First-principles data

Formula & Symmetry & Case & Theory & Remark & Bulk elastic modulus [GPa] & expt. \\
\hline
niobium(III) nitride & Fm-3m, no. 225 & constrained to the HfN lattice & MACE-MPA-0 (machine-learned potential) & - & 228 & unstrained NbN (Fm-3m): bulk modulus = 292 GPa (single crystal, from measured single-crystal elastic constants) \\
SrCuN & P63/mmc & - & vdW-DF2 & - & 75 & - \\
hexagonal trilithium antimonide & P6₃/mmc, no. 194 & - & WC & - & 30 & - \\
Sc2PdIn & F-43m & - & MACE-MPA-0 (machine-learned potential) & - & 82 & - \\
Bi3Te2Se & P3m1 & - & GFN1-xTB (tight binding) & - & 63 & - \\
Ta₅NbN₆ & Imm2, no. 44 & - & PET-OMat-S (machine-learned potential) & - & 310 & - \\
InCd3 & Pm-3m & on the lattice of NbCd3 & r²SCAN & - & 111 & - \\
Au₂Bi & Fd-3m, no. 227 & - & GGA-PBEsol & - & 122 & - \\
cubic CaTiO3 & Pm-3m & - & BLYP & - & 171 & CaTiO3 (Pnma): bulk modulus = 176 GPa \\
Ru₂RhNiAl₄ & R-3m, no. 166 & - & PET-OMat-S (machine-learned potential) & - & 186 & - \\
MgZnO2 & R-3m & - & WC & - & 167 & - \\
CoAuAl & P3m1, no. 156 & - & EAM (force field) & doubtful: it relaxed to a cell whose proportions differ from the given one's by over 8% & 139 & - \\
ordered In₀.₇₅Ga₀.₂₅As₀.₅Sb₀.₅ & R3m, no. 160 & - & PET-OMat-S (machine-learned potential) & - & 43 & - \\
ordered In₀.₇₅Sc₀.₂₅N & Pm, no. 6 & - & PET-OMat-S (machine-learned potential) & - & 123 & - \\
MgCd2Zn2S5 & R3m & - & GGA-PBE & - & 58 & - \\
AgPS₂ & R-3, no. 148 & - & PET-MAD-S 1.6 (machine-learned potential) & - & 33 & - \\
ordered AlP₀.₅As₀.₂₅Sb₀.₂₅ & Pmm2, no. 25 & - & PBE+D3 & - & 71 & - \\
wurtzite zinc telluride & - & - & PBE+D3(BJ) & - & 50 & ZnTe (cubic ZnS type, F-43m): bulk modulus = 51 GPa (mean cation polyhedral modulus, equals crystal's by symmetry) \\
Ge₇Se₆Te & C2/m, no. 12 & - & MACE-MPA-0 (machine-learned potential) & - & 61 & - \\
Al4PAs3 & Amm2 & - & GFN1-xTB (tight binding) & - & 68 & - \\
zinc blende indium monophosphide & F-43m, no. 216 & - & PBE+D3(BJ) & - & 66 & bulk modulus = 72.5 GPa \\
PdPtF₆ & R-3, no. 148 & - & GGA-PBE & - & 26 & - \\
Ru₃Pt & Pm-3m, no. 221 & - & GGA-PBEsol & - & 336 & - \\
rock salt thorium(IV) carbide & Fm-3m, no. 225 & - & r²SCAN & - & 138 & bulk modulus = 109 GPa \\
CdHgSSe & R3m & - & MACE-MPA-0+D3(BJ) (machine-learned potential) & - & 50 & - \\
ordered Hf₀.₅Ti₀.₅TaO₄ & Cmm2, no. 35 & - & PET-OMat-S (machine-learned potential) & - & 207 & - \\
Ba2HgZnO4 & P4/mmm & - & PBE+D3 & - & 52 & - \\
NbMoO₄ & Pmn2₁, no. 31 & - & PET-MAD-S 1.6 (machine-learned potential) & - & 223 & - \\
HfGeN₂ & C2/m, no. 12 & - & PET-MAD-S 1.6 (machine-learned potential) & - & 119 & - \\
lithium borofluoride & P-43m, no. 215 & - & GGA-PBE & - & 38 & - \\
Li2Ag & P6/mmm & - & PET-MAD-S 1.6 (machine-learned potential) & - & 33 & - \\
Heusler LiAg₂In & - & - & GGA-PBEsol & - & 77 & - \\